Computed values

According to r2SCAN, neutral antisite Se on the S sublattice (SeS) in Ag$_{2}$HgGeS$_{2}$Se$_{2}$ (C2) (32-atom supercell) has a calculated widest gap in the density of states around E$_{F}$ of 0.368 eV and a calculated occupied-unoccupied gap of 0.368 eV.

At the HSE06 level, a neutral Ga vacancy (site 1 of 2) in ScGa3Al2N6 (P-4m2) (48-atom cell) (remark: doubtful: the cell, or its vacuum, may be too small for this result) shows a calculated widest gap in the density of states around E$_{F}$ of 1.093 eV, a calculated occupied-unoccupied gap of 1.093 eV, a total spin moment per cell of 1 μB and a largest on-site spin moment of 0.406 μB.

According to HSE06, Ga$_{3}$P$_{2}$As (C222) has a calculated widest gap in the density of states around E$_{F}$ of 2.015 eV and a calculated occupied-unoccupied gap of 2.015 eV.

At the r2SCAN level, Hf substituting for Bi in LaBiO4 (P21/c) (1 in 4) shows a calculated widest gap in the density of states around E$_{F}$ of 2.117 eV and a calculated occupied-unoccupied gap of 0.000 eV.

According to TPSSh, a neutral Mg vacancy (next to 3 S and 1 Se) in Mg2Cd2S3Se (Cm) (32-atom cell) has a calculated widest gap in the density of states around E$_{F}$ of 1.147 eV, a calculated occupied-unoccupied gap of 0.613 eV, a total spin moment per cell of 1.993 μB and a largest on-site spin moment of 0.311 μB.

At the TASK level, ordered Si$_{0.5}$Ge$_{0.5}$ (P6$_{3}$mc) shows a calculated widest gap in the density of states around E$_{F}$ of 0.799 eV and a calculated occupied-unoccupied gap of 0.799 eV. In the lab, Si0.5Ge0.5 (alloy, amorphous) shows an optical gap of 1.45 eV (film, hydrogenated a-Si,Ge:H, about 50 at.% Ge, glow discharge, Tauc plot).

According to r2SCAN, a Cl dopant on a F site (ClF) in AuAgF$_{6}$ (P312) (substituted fraction x = 1/18) has a calculated widest gap in the density of states around E$_{F}$ of 0.640 eV and a calculated occupied-unoccupied gap of 0.640 eV.

According to r2SCAN, an In dopant on an Y site (InY) in fergusonite YNbO$_{4}$ (substituted fraction x = 1/4) has a calculated widest gap in the density of states around E$_{F}$ of 3.721 eV and a calculated occupied-unoccupied gap of 3.721 eV. Experimentally, undoped YNbO4 (monoclinic fergusonite, C2/c) has a band gap of 4.56 eV (powder, 300 K, diffuse reflectance).